DFT results

HSE06 hybrid DFT run on Re-Ni compound ReNi2 [Cmcm] finished: atomic volume = 11.7 Å3/atom
optB88-vdW run on Zn4Mg2S2TeSe3 [C2] (remark: doubtful: it includes the strain energy of another functional's geometry) finished: E_f = -0.95 eV/atom
DFT (PBEsol) run on silver gallium sulfide (AgGaS2) [P3m1] finished: atomic volume = 18.3 Å3/atom; vs experimental value: AgGaS2 (I-42d): volume = 21.30 Å³/atom (diffraction)
WC run on CaC2-III [C2/m] finished: atomic volume = 15.7 Å3/atom; vs experimental value: CaC2 (P-1): volume = 16.32 Å³/atom (diffraction)
optB88-vdW run on scandium hafnium titanium antimonide (ScHfTi2Sb2) [I4mm] finished: D(E) averaged from about 0.4 eV below to about 0.4 eV above EF = 0.902 states/eV per atom
LMBJ run on ZnMg2Se2Te [I-4m2] finished: effective mass of electrons = 0.25 m0
DFT (PBEsol) run on silver copper aluminum telluride (AgCuAl2Te4) [I-4], +3% (100) biaxial strain, out-of-plane dimension fixed finished: lowest Γ-point phonon frequency excluding acoustic modes (imaginary reported as negative) = 48.11 1/cm
PET-OMAD-S (machine-learned potential) run on Zr-Au-Al compound ZrAuAl [F-43m] finished: atomic volume = 20.4 Å3/atom
HSE06 hybrid DFT run on WP2 [C2/m], +3% biaxial strain in the (100) plane finished: calculated energy band gap = 0.00 eV; vs experimental value: unstrained WP2 (Cmc21): band gap = 0 eV (a metal, no gap)
MACE-MPA-0 (machine-learned potential) run on Fe-Pd-Cu compound FePd2Cu [P4/mmm], +1.5% uniaxial deformation along [001] finished: lowest Γ-point phonon frequency excluding acoustic modes (imaginary reported as negative) = 100.2 1/cm
PBEsol+DMFT run on manganese aluminum silicide (Mn2AlSi2) [P-3m1] (remark: not the ground state) finished: calculated energy band gap = 0.00 eV
optB86b-vdW+U run on HfMgSiO5 [C2/c] finished: effective mass of electrons = 0.48 m0
DFT (PBEsol) run on calcium gold fluoride (CaAuF5) [P-1] finished: ε(0) = 6.1
DFT (PBEsol) run on Rb2TeBr3Cl3 [Cm] (remark: without LO-TO splitting) finished: highest Γ-point phonon frequency = 257 1/cm
HSE06+D3(BJ) run on Sc3BiS2Te4 [R3m] finished: E_f = -1.28 eV/atom
DFT-LDA run on Ba-Mg-Pd-In compound BaMgPd2In2 [P-3m1] finished: E_f = -0.61 eV/atom